Computed values

| Crystal | Space group | Case | Method | Remark | Result | measured |
|---|---|---|---|---|---|---|
| WVO4 | Cmmm | +1% biaxial strain in the (001) plane | DFT-LDA | - | density of states within about 0.2 eV of the Fermi energy 0.536 states/eV per atom; elastic strain energy 3.348 meV atom⁻¹; direction-averaged in-plane stress σ_ip (positive for tension) 5.677 GPa | - |
| PdNi2 | Immm | - | r2SCAN meta-GGA | - | computed bandgap 0.00 eV | - |
| SiGe2Sb4 | P21/m | - | DFT (PBEsol) | - | density 4.912 g/cm3; mean nearest-neighbour (NN) spacing 2.673 Å; a-axis length 10.84 Å; cell length b 4.079 Å; c-axis length 11.04 Å; cell angle beta (conventional cell) 113.8 deg | - |
| hexagonal barium titanate | - | - | DFT (PBEsol) | without LO-TO splitting | top zone-centre optical mode 777 cm⁻¹ | BaTiO3 (tetragonal perovskite, P4mm): highest zone-centre phonon = 520 cm⁻¹ (powder, 300 K, Raman spectroscopy) |
| EuSiCO | P3m1 | - | DFT-LDA | - | volume 15.4 A^3/atom | - |
| zinc germanium nitride (ZnGeN2) | R3m | - | DFT (PBEsol) | - | volume 11.5 A^3/atom | ZnGeN2 (Pna21): volume = 11.40 Å³/atom (diffraction) |
| Ti3VSi4 | Pmmm | - | DFT (PBEsol) | - | density of states within about 0.2 eV of the Fermi energy 0.629 states/eV per atom | - |
| strontium gallium tantalate (Sr2GaTaO6) | I4/m | -3% uniaxial strain along [001] | PET-OMat-S (machine-learned potential) | - | elastic strain energy 7.269 meV atom⁻¹; axial stress under uniaxial loading (tensile positive) -6.366 GPa | - |
| Co2Al13Cd | Amm2 | +0.5% biaxial strain in the (001) plane | CHGNet 0.3.0 (machine-learned potential) | doubtful: it relaxed to a cell whose proportions differ from the given one's by over 8% | volume 17.0 A^3/atom | - |
| Mg2CdZnO4 | Pm | +1.12% shear strain between [001] and [010] | r2SCAN meta-GGA | - | electron effective mass m* 0.26 m₀ | - |
| lithium indium oxide (LiInO2) | I41/amd | +3% biaxial strain in the (001) plane | HSE06@PBE | - | computed bandgap 3.33 eV | unstrained LiInO2 (tetragonal, I41/amd): band gap = 4.0 eV (powder, UV-vis diffuse reflectance) |
| SnSSe | C2/m | +1% uniaxial strain along [010] | GW (G₀W₀@PBE) | - | computed bandgap 1.16 eV | SnSSe (alloy, P-3m1): band gap = 1.59 eV (nanostructure, diffuse reflectance) |
| Mo4SSe7 | P3m1 | +0.5% biaxial strain in the (0001) plane | PBE+D3(BJ) | doubtful | electron effective mass m* 0.62 m₀ | - |
| MnRuPt3Ni3 | P4mm | +3% biaxial strain in the (001) plane, other dimensions held | DFT (PBE) | - | mean nearest-neighbour (NN) spacing 2.638 Å; shortest Ru–X distance (X in the first shell) 2.617 Å; longest Ru bond length in the first coordination shell 2.854 Å | - |
| CuGaPCl | Pmm2 | - | DFT-LDA | doubtful: it includes the strain energy of another functional's geometry | ΔE_f -0.19 eV atom⁻¹ | - |
| Ti2NbTa2C5 | R3m | -0.75% uniaxial strain along [0001] | r2SCAN meta-GGA | - | a-axis length 3.133 Å; c-axis length 37.95 Å; density 9.426 g/cm3; mean nearest-neighbour (NN) spacing 2.200 Å; shortest C–X distance (X in the first shell) 2.182 Å; longest C bond length in the first coordination shell 2.235 Å | - |
| LiAuTaCl6 | R3 | at 0.5 GPa | DFT-LDA | - | volume 20.5 A^3/atom | - |
| ordered AlP0.25As0.75 | Pm | - | GFN1-xTB (tight binding) | - | Voigt–Reuss–Hill shear modulus 30.53 GPa; aggregate Young's modulus Y (VRH) 79.67 GPa; ν_VRH 0.305; calculated Vickers hardness (empirical relation) 4.610 GPa; polycrystalline longitudinal sound velocity 5.567 km s⁻¹; transverse acoustic velocity v_T in polycrystalline form 2.951 km s⁻¹ | - |
| L11 NiCu | - | - | r2SCAN+rVV10 | - | DOS(E_F) 0.747 states/eV per atom; mean carrier speed at the Fermi energy 4.084 10⁵ m/s | - |
| CoAuSb4 | C2/m | - | SevenNet-l3i5 (machine-learned potential) | doubtful: it includes the strain energy of another functional's geometry | ΔE_f 0.04 eV atom⁻¹ | - |
| B3AlP2Sb2 | Amm2 | - | DFT (PBE) | - | volume 17.1 A^3/atom | - |
| Pb5S2Se2Te | I4mm | - | DFT (PBEsol) | - | volume 28.5 A^3/atom | - |
| Li2NiIn | F-43m | -1.2% biaxial strain in the (111) plane | DFT (PBEsol) | - | volume 14.1 A^3/atom | - |
| HgInAlTe4 | I-4 | - | PBE+D3 | - | reciprocal of the direction-averaged inverse hole effective mass 0.215 m₀ | - |